Simulation summary

DFT (PBE) predicts that orthorhombic GeSi8C [No. 44] (remark: doubtful) has a Voigt–Reuss–Hill shear modulus of 62.48 GPa, a Hill Young's modulus EH of 153.9 GPa, a ν_VRH of 0.232, an empirical Vickers hardness estimate of 9.434 GPa, a longitudinal sound speed in the polycrystalline material of 8.011 km/s and an isotropic aggregate VS of 4.732 km/s.
EAM (force field) predicts that rhombohedral intermetallic CuAl5 [No. 167] has a Voigt–Reuss–Hill shear modulus of 32.44 GPa, a Hill Young's modulus EH of 87.02 GPa, a C11 of 149.8 GPa, a C12 of 77.67 GPa, a C13 of 63.01 GPa and a C33 of 123.7 GPa.
DFT-LDA gives orthorhombic CdHgSSe [No. 25] a Voigt–Reuss–Hill shear modulus of 15.98 GPa, a Hill Young's modulus EH of 44.15 GPa, a ν_VRH of 0.382, a longitudinal sound speed in the polycrystalline material of 3.516 km/s, an isotropic aggregate VS of 1.538 km/s and a θD from elastic constants of 174.4 K.
When GaN (F-43m) is measured, the C11 is 285 GPa (4.7 K, picosecond acoustics). When GaN (F-43m) is measured, the Young's modulus is 293 GPa (film, Berkovich nanoindentation), the C12 is 149 GPa (film, 515 nm, 295 K, surface Brillouin scattering) and the C44 is 157.7 GPa (film, 515 nm, 295 K, surface Brillouin scattering). When GaN (P63mc) is measured, the shear modulus is 123 GPa (isotropic average of measured elastic constants). optB88-vdW predicts that zinc-blende GaN [F-43m] has a Voigt–Reuss–Hill shear modulus of 94.56 GPa, a Hill Young's modulus EH of 237.1 GPa, a C11 of 233.2 GPa, a C12 of 123.9 GPa and a C44 of 136.5 GPa.
DFT (PBEsol) gives orthorhombic tin silicide SnSi7 [No. 38] (lattice fixed to that of GeSi7) a Voigt–Reuss–Hill shear modulus of 50.83 GPa, a Hill Young's modulus EH of 131.6 GPa, a ν_VRH of 0.295, a longitudinal sound speed in the polycrystalline material of 7.370 km/s, an isotropic aggregate VS of 3.976 km/s and a θD from elastic constants of 483.9 K.
DFT-LDA gives CsPbSnI5 [Fmmm] a Voigt–Reuss–Hill shear modulus of 11.80 GPa, a Hill Young's modulus EH of 29.62 GPa, a ν_VRH of 0.256, a longitudinal sound speed in the polycrystalline material of 2.420 km/s and an isotropic aggregate VS of 1.387 km/s.
PBEsol+D3(BJ) gives vacancy-ordered double perovskite Cs2SnCl6 [Fm-3m] a Voigt–Reuss–Hill shear modulus of 9.13 GPa, a Hill Young's modulus EH of 23.12 GPa, a C11 of 24.74 GPa, a C12 of 12.30 GPa and a C44 of 11.82 GPa.
SevenNet-l3i5 (machine-learned potential) predicts that rhombohedral sodium lithium tantalum oxide NaLiTa2O6 [No. 146] has a Voigt–Reuss–Hill shear modulus of 65.17 GPa, a Hill Young's modulus EH of 161.7 GPa, a C11 of 194.1 GPa, a C12 of 45.55 GPa, a C13 of 63.44 GPa and a C33 of 204.2 GPa.
DFT-LDA gives cubic rubidium auride [No. 221] (lattice fixed to that of CsAu) a Voigt–Reuss–Hill shear modulus of 8.01 GPa, a Hill Young's modulus EH of 19.91 GPa, a C11 of 20.83 GPa, a C12 of 8.92 GPa, a C44 of 9.77 GPa and a ν_VRH of 0.242.
EAM (force field) gives rhombohedral intermetallic TiTaW2Mo4 [No. 166] a Voigt–Reuss–Hill shear modulus of 108.5 GPa, a Hill Young's modulus EH of 284.1 GPa, a C11 of 395.2 GPa, a C12 of 175.8 GPa, a C13 of 170.1 GPa and a C33 of 400.7 GPa.
DFT (PBEsol) gives trigonal Al2AsSb [No. 156] a Voigt–Reuss–Hill shear modulus of 31.91 GPa, a Hill Young's modulus EH of 81.45 GPa, a C11 of 107.0 GPa, a C12 of 41.24 GPa and a C13 of 30.99 GPa.
PET-OMAD-S (machine-learned potential) predicts that hexagonal aluminum phosphide [No. 186] (lattice fixed to that of AlAs) has a Voigt–Reuss–Hill shear modulus of 40.13 GPa, a Hill Young's modulus EH of 95.40 GPa, a C11 of 108.8 GPa, a C12 of 27.90 GPa, a C13 of 17.16 GPa and a C33 of 117.8 GPa.
GFN1-xTB (tight binding) gives tetragonal Ga4P2AsSb [No. 111] a Voigt–Reuss–Hill shear modulus of 29.73 GPa, a Hill Young's modulus EH of 77.13 GPa, a C11 of 91.96 GPa, a C12 of 50.40 GPa, a C13 of 48.57 GPa and a C33 of 91.26 GPa.
DFT (PBEsol) predicts that vacancy-ordered double perovskite Rb2SeBr6 has a Voigt–Reuss–Hill shear modulus of 7.21 GPa, a Hill Young's modulus EH of 18.40 GPa, a C11 of 20.55 GPa, a C12 of 10.34 GPa and a C44 of 9.08 GPa.
DFT (PBEsol) gives Li2InBi [Fm-3m] (at 2 GPa) a Voigt–Reuss–Hill shear modulus of 22.74 GPa, a Hill Young's modulus EH of 58.31 GPa, a C11 of 78.66 GPa, a C12 of 27.51 GPa, a C44 of 21.03 GPa and a ν_VRH of 0.282.
PET-OMAD-S (machine-learned potential) predicts that cubic Sc3BTl [No. 221] has a Voigt–Reuss–Hill shear modulus of 49.04 GPa, a Hill Young's modulus EH of 120.6 GPa, a C11 of 160.3 GPa, a C12 of 31.17 GPa, a C44 of 40.74 GPa and a ν_VRH of 0.229.
PET-MAD-S 1.6 (machine-learned potential) gives orthorhombic Cu3PBi [No. 25] (remark: doubtful: it relaxed to a cell whose proportions differ from the given one's by over 8%) a Voigt–Reuss–Hill shear modulus of 19.23 GPa and a Hill Young's modulus EH of 53.02 GPa.
DFT (PBE) gives trigonal Zn2SSe [No. 156] a Voigt–Reuss–Hill shear modulus of 28.99 GPa, a Hill Young's modulus EH of 75.34 GPa, a C11 of 103.2 GPa, a C12 of 46.37 GPa and a C13 of 35.42 GPa.
PET-OMat-S (machine-learned potential) gives cubic Si5C3 [No. 215] a Voigt–Reuss–Hill shear modulus of 123.6 GPa, a Hill Young's modulus EH of 294.3 GPa, a C11 of 283.0 GPa, a C12 of 96.52 GPa and a C44 of 149.2 GPa.
PET-OMAD-S+D3(BJ) (machine-learned potential) predicts that Li6SbBi [R-3m] has a Voigt–Reuss–Hill shear modulus of 26.41 GPa, a Hill Young's modulus EH of 63.73 GPa, a C11 of 89.59 GPa, a C12 of 16.16 GPa, a C13 of 2.73 GPa and a C33 of 103.2 GPa.
DFT (PBE) gives rhombohedral HgZnSeTe [No. 160] (remark: doubtful) a Voigt–Reuss–Hill shear modulus of 17.29 GPa, a Hill Young's modulus EH of 45.70 GPa, a C11 of 68.78 GPa, a C12 of 31.44 GPa, a C13 of 26.65 GPa and a C33 of 78.04 GPa.
When unstrained Mg2Sn (Fm-3m) is measured, the shear modulus is 34.2 GPa (single crystal, isotropic average of measured single-crystal elastic constants), the C11 is 82.4 GPa (300 K), the C12 is 20.8 GPa (300 K) and the C44 is 36.6 GPa (sound velocities). DFT (PBEsol) predicts that antifluorite Mg2Sn [Fm-3m] (on the lattice of Mg2Pb) has a Voigt–Reuss–Hill shear modulus of 25.90 GPa, a Hill Young's modulus EH of 62.97 GPa, a C11 of 67.02 GPa, a C12 of 21.87 GPa, a C44 of 28.38 GPa and a ν_VRH of 0.216.
PET-MAD-S 1.6 (machine-learned potential) gives tetragonal intermetallic TiVZn6 [No. 123] a Voigt–Reuss–Hill shear modulus of 55.87 GPa, a Hill Young's modulus EH of 142.8 GPa, a C11 of 151.5 GPa, a C12 of 83.99 GPa, a C13 of 86.26 GPa and a C33 of 147.5 GPa.
DFT (PBEsol) predicts that rhombohedral hafnium tin nitride Hf3Sn3N8 [No. 146] has a Voigt–Reuss–Hill shear modulus of 27.94 GPa, a Hill Young's modulus EH of 77.39 GPa, a C11 of 168.4 GPa, a C12 of 85.34 GPa and a C13 of 77.47 GPa.
PET-OMAD-S (machine-learned potential) predicts that trigonal yttrium gallium nitride YGaN2 [No. 156] has a Voigt–Reuss–Hill shear modulus of 24.70 GPa, a Hill Young's modulus EH of 69.58 GPa, a C11 of 181.6 GPa, a C12 of 91.02 GPa, a C13 of 100.2 GPa and a C33 of 199.1 GPa.
SevenNet-l3i5 (machine-learned potential) predicts that tetragonal intermetallic AlNbCo6 [No. 123] has a Voigt–Reuss–Hill shear modulus of 68.06 GPa, a Hill Young's modulus EH of 182.7 GPa, a C11 of 240.5 GPa, a C12 of 157.3 GPa, a C13 of 174.7 GPa and a C33 of 243.1 GPa.
DFT (PBEsol) gives Mg2AsCl [R3m] (remark: doubtful) a Voigt–Reuss–Hill shear modulus of 7.37 GPa, a Hill Young's modulus EH of 20.39 GPa, a C11 of 64.69 GPa, a C12 of 45.73 GPa, a C13 of 18.03 GPa and a C33 of 24.51 GPa.
As measured, NbN (hexagonal) has a Young's modulus of 480 GPa. As measured, NbN (phase not stated) has a shear modulus of 156 GPa (isotropic average). rev-vdW-DF2 gives tetragonal niobium nitride [No. 109] a Voigt–Reuss–Hill shear modulus of 232.1 GPa, a Hill Young's modulus EH of 560.4 GPa, a C11 of 690.1 GPa, a C12 of 148.2 GPa and a C13 of 146.9 GPa.
Stillinger-Weber (force field) predicts that monoclinic cadmium mercury zinc telluride CdHg2Zn5Te8 [No. 6] has a Voigt–Reuss–Hill shear modulus of 19.29 GPa, a Hill Young's modulus EH of 51.33 GPa, a ν_VRH of 0.330, a longitudinal sound speed in the polycrystalline material of 3.453 km/s, an isotropic aggregate VS of 1.739 km/s and a θD from elastic constants of 186.3 K.
r2SCAN meta-GGA predicts that cubic perovskite cesium magnesium fluoride has a Voigt–Reuss–Hill shear modulus of 43.65 GPa, a Hill Young's modulus EH of 109.6 GPa, a C11 of 114.4 GPa, a C12 of 54.77 GPa and a C44 of 56.37 GPa.
SevenNet-0 (machine-learned potential) gives LiGaSSe [I212121] a Voigt–Reuss–Hill shear modulus of 17.10 GPa, a Hill Young's modulus EH of 44.05 GPa, a ν_VRH of 0.288, a longitudinal sound speed in the polycrystalline material of 4.052 km/s, an isotropic aggregate VS of 2.211 km/s and a θD from elastic constants of 260.9 K.
EAM (force field) gives Ti2CuAl [Pmmm] (remark: doubtful: it relaxed to a cell whose proportions differ from the given one's by over 8%) a Voigt–Reuss–Hill shear modulus of 33.41 GPa, a Hill Young's modulus EH of 90.35 GPa, a ν_VRH of 0.352, a longitudinal sound speed in the polycrystalline material of 5.510 km/s, an isotropic aggregate VS of 2.634 km/s and a θD from elastic constants of 349.6 K.